PW91 run on WTi3 (space group P4/mmm) finished: volume = 16.8 Å^3/atom
PBEsol run on cubic Sc3In finished: density of states N(E) averaged over approximately EF ± 0.2 eV = 1.799 states/eV per atom, mean carrier speed at the Fermi energy = 1.722 10⁵ m/s, isotropic shear modulus μ (Hill approximation) = 35.86 GPa, Young's modulus (Voigt–Reuss–Hill average) = 91.15 GPa, elastic modulus C11 = 101.3 GPa, elastic modulus C12 = 48.81 GPa
PET-OMat-S (machine-learned potential) run on AlB2N3 (space group I-4m2, #119), ε_biax = +1% in the (100) plane, all other strains zero finished: strain energy Es = 3.424 meV/atom, avg. in-plane stress (+ = tension) = 7.380 GPa
r2SCAN+rVV10 run on InGa2AlP4 (space group P-42m, #111) (remark: doubtful: it includes the strain energy of another functional's geometry) finished: E_f = -0.50 eV atom⁻¹
GW (G0W0 from PBEsol) run on cubic perovskite CsCaBr3 finished: calculated smallest direct gap = 6.929 eV
SevenNet-l3i5 (machine-learned potential) run on NaAg2Sb (space group Fm-3m, #225) finished: E_f = -0.14 eV atom⁻¹
LDA run on Al3P2As (space group Imm2, #44) finished: directional harmonic mean hole mass ⟨1/mh*⟩⁻¹ = 0.346 m₀, isotropic shear modulus μ (Hill approximation) = 47.10 GPa, Young's modulus (Voigt–Reuss–Hill average) = 119.0 GPa, νH = 0.263, HV (empirical estimate) = 7.111 GPa
WC run on face-centered cubic Ti finished: density of states N(E) averaged over approximately EF ± 0.2 eV = 1.643 states/eV per atom, mean carrier speed at the Fermi energy = 3.603 10⁵ m/s, orientationally averaged unscreened plasma frequency = 6.025 eV, direction-averaged ρλ = 5.253 10⁻¹⁶ Ω m²; vs lab value: Ti (P63/mmc): plasma energy = 2.52 eV (Drude fit by eye to infrared optical constants)
TPSS run on Nb (space group Im-3m, #229), uniaxial strain ∥ [110]: -3%, transverse dimensions constant finished: density of states N(E) averaged over approximately EF ± 0.2 eV = 1.466 states/eV per atom, mean carrier speed at the Fermi energy = 5.732 10⁵ m/s
PBEsol run on L10 PdAu (space group P4/mmm, #123) finished: volume = 15.7 Å^3/atom
PET-OMAD-S (machine-learned potential) run on RbLuS2 (space group R-3m, #166) finished: E_f = -1.72 eV atom⁻¹
MACE-MPA-0 (machine-learned potential) run on Ag3OI (space group Pm-3m, #221) finished: E_f = -0.17 eV atom⁻¹